Within RPBE, anatase titanium dioxide (+1% (110) biaxial strain) is found to have a mean atomic volume of 12 Å³ per atom. Experimentally, unstrained TiO2 (I41/amd) has a volume of 11.36 Å³/atom (diffraction).
Within PET-MAD-S 1.6 (machine-learned potential), GaInAl2N4 (space group P4/mmm) (at 2 GPa) is found to have a mean atomic volume of 10 Å³ per atom.